Simulation summary

Formula & Space group & System & experiment & Theory & Remark & Mean atomic volume [Å^3/atom] \\
\hline
tetragonal CuPt2Zr & I4/mmm & - & - & GGA-PBEsol & - & 15 \\
hexagonal Fe3Ge & - & - & volume = 12.21 Å³/atom (diffraction) & MACE-MPA-0 (machine-learned potential) & - & 12 \\
cubic Rh2Nb & Fd-3m & - & - & r²SCAN-L & - & 16 \\
trigonal Sr3In3Ge2NbO14 & P321 & - & - & HSE & - & 15 \\
monoclinic InMg2NaSe4 & C2 & - & - & GGA-PBEsol & - & 28 \\
tetragonal ZnLiCsS2 & I-4m2 & - & - & SCAN+rVV10 & - & 23 \\
hexagonal Mo3TaSe6Te2 & P-6m2 & - & - & rev-vdW-DF2 & - & 22 \\
monoclinic TiHf2Te6 & C2/m & +1% biaxial strain parallel to (100) & - & r²SCAN+D3(BJ) & - & 31 \\
monoclinic WLuCa2O6 & C2/m & - & - & PET-OMAD-S (machine-learned potential) & - & 13 \\
tetragonal Bi3FeRh4La2 & P-4m2 & - & - & GGA-PBEsol & not the ground state & 21 \\
tetragonal Au6LaSi2 & P4/mmm & - & - & r²SCAN & - & 19 \\
tetragonal CrN & I4/mmm & -2% biaxial strain parallel to (110) & unstrained CrN (Fm-3m): volume = 8.92 Å³/atom (diffraction) & GGA-PBEsol & - & 8 \\
triclinic C5H4P2O3Se2 & P-1 & - & - & r²SCAN+D3(BJ) & - & 15 \\
spinel Ti2ZnO4 & - & -1% biaxial strain parallel to (111) & - & r²SCAN & - & 11 \\
orthorhombic MnSc2TeO8 & Cmmm & (001)-layered antiferromagnetic order & - & GGA-PBEsol & - & 11 \\
monoclinic Ti3SrBa2O9 & Cm & - & - & SevenNet-l3i5 (machine-learned potential) & - & 13 \\